Simulation summary

NaBi3Ge5O14(SO4) (space group P1, No. 1) by r2SCANh → cell volume per atom 15.0 Å³ per atom
Ba5SrMg2Si4O16 (space group P2/c) by PBE0 → cell volume per atom 14.1 Å³ per atom
Ti20S21 (space group Pmm2, No. 25) by r2SCAN+rVV10 → cell volume per atom 14.9 Å³ per atom
Ag3ZrO6 (space group R-3, No. 148) by DFT (r2SCAN) → cell volume per atom 13.1 Å³ per atom
TaCoPtZn (space group F-43m, No. 216) by DFT (r2SCAN) → cell volume per atom 14.5 Å³ per atom
Li4Cu6Mg2As4S13 (space group I-42m, No. 121) by hybrid DFT (HSE06) → cell volume per atom 20.2 Å³ per atom
(NO2)IrF6 (space group Cmmm, No. 65) by r2SCAN+rVV10 → cell volume per atom 12.4 Å³ per atom
CsSb (space group Cmcm) by HSE06+D3 → cell volume per atom 42.9 Å³ per atom [experimental value: CsSb (P212121): volume 46.16 Å³/atom (diffraction)]
Nb2Mo4PdHg5C4 (space group R-3m) by DFT (r2SCAN) → cell volume per atom 15.1 Å³ per atom
ordered Ge0.5Si0.5O2 (space group C222_1, No. 20) by r2SCANh → cell volume per atom 14.4 Å³ per atom
Sr2Si3O8 (space group P2_1, No. 4) by hybrid DFT (HSE06) → cell volume per atom 14.5 Å³ per atom
Y2RuIr3 (space group R-3m, No. 166) by DFT (r2SCAN) → cell volume per atom 17.8 Å³ per atom
silicon monoselenide (space group Pnma, No. 62), NM calculation by DFT (r2SCAN) → cell volume per atom 23.1 Å³ per atom
Li12Mo5O20(AsO4) (space group P1) by DFT (r2SCAN) → cell volume per atom 13.3 Å³ per atom
MgBe3Po2Te2 (space group P3m1, No. 156) by r2SCAN+rVV10 → cell volume per atom 25.2 Å³ per atom
BaTm2O4 (space group Pnma, No. 62) by DFT (r2SCAN) → cell volume per atom 14.9 Å³ per atom
NaBeN (space group P2_13, No. 198) by DFT (r2SCAN) → cell volume per atom 9.6 Å³ per atom
Ag15BiAl8B8Se32 (space group P-4) by r2SCANh → cell volume per atom 22.0 Å³ per atom
YRu3O9 (space group Cmc2_1, No. 36) by r2SCAN+rVV10 → cell volume per atom 12.4 Å³ per atom
Zr3Ta6PbSnC7 (space group P3m1, No. 156) by DFT (r2SCAN) → cell volume per atom 14.1 Å³ per atom
Fe2MoSi (space group Fm-3m, No. 225) by DFT (r2SCAN) → cell volume per atom 12.3 Å³ per atom
WMo2Si (space group P4_2/mmc, No. 131) by vdW-DF-cx → cell volume per atom 14.6 Å³ per atom
RbSiF5 (space group P2_1, No. 4) by r2SCAN+rVV10 → cell volume per atom 13.9 Å³ per atom
Li2HgS2 (space group C2/m, No. 12) by r2SCAN+rVV10 → cell volume per atom 19.6 Å³ per atom